DFT results

Crystal & Space group & System & Method & Remark & Result & measured \\
\hline
zinc-blende CdSe & F$\bar{4}$3m & (110) biaxial strain, ε$_{∥}$ = +2%, ε$_{⊥}$ = 0 & DFT (r2SCAN) & - & mean distance to the nearest neighbour 2.690 Å; shortest distance from Se to its first shell of neighbours 2.690 Å; longest distance from Se to its first shell of neighbours 2.698 Å & - \\
VRh4 & I4/m & - & DFT-PBEsol & - & bulk modulus 284 GPa & - \\
CsMg$_{4}$PAs$_{2}$ & P4/mmm & - & MACE-MPA-0 (machine-learned potential) & - & lowest optical phonon at the zone centre (negative if imaginary) 29.22 cm⁻¹ & - \\
Cd$_{3}$HgSTe$_{3}$ & P3m1 & -0.5% [11$\bar{2}$0] uniaxial strain & r²SCAN+D4+SOC & - & energy relative to the unstrained cell 0.099 meV/atom; uniaxial stress, positive in tension -0.194 GPa & - \\
VN & P-62m & - & DFT (LDA) & - & volume 8.9 Å³ per atom & VN (Fm-3m): volume = 8.82 Å³/atom (293 K, diffraction) \\
Ti3Zn2Si & P4/mmm & - & r²SCAN+SOC & - & energy of formation -0.34 eV per atom & - \\
LiAlS$_{2}$ & I$\bar{4}$2d & - & DFT (r2SCAN) & without LO-TO splitting & top optical phonon 441 cm⁻¹ & - \\
BaO$_{2}$ & Fm$\bar{3}$m & - & hybrid DFT (HSE06) & doubtful: the run may have ended in a false, metastable or unconverged electronic or spin state & density of states within about 0.2 eV of the Fermi level 2.050 states/eV per atom; mean Fermi velocity 1.770 10⁵ m/s & - \\
MgTaCu$_{2}$ & P4/mmm & - & DFT (r2SCAN) & - & lowest optical phonon at the zone centre (negative if imaginary) 138.1 cm⁻¹ & - \\
Sn$_{2}$Pb$_{2}$S$_{3}$Se & Pmmm & - & PET-OMat-S (machine-learned potential) & - & volume 26.8 Å³ per atom & - \\
NbTi2Ru3 & P4/mmm & on the lattice of ZrTi2Ru3 & DFT (r2SCAN) & - & density of states within about 0.2 eV of the Fermi level 0.566 states/eV per atom & - \\
Mo2IrZn & P4/mmm & - & DFT-PBEsol & - & density of states within about 0.2 eV of the Fermi level 0.860 states/eV per atom; mean Fermi velocity 3.824 10⁵ m/s; shear modulus (Hill average) 67.35 GPa; Young's modulus (Hill average) 185.9 GPa; elastic constant C11 301.3 GPa; elastic constant C12 260.7 GPa & - \\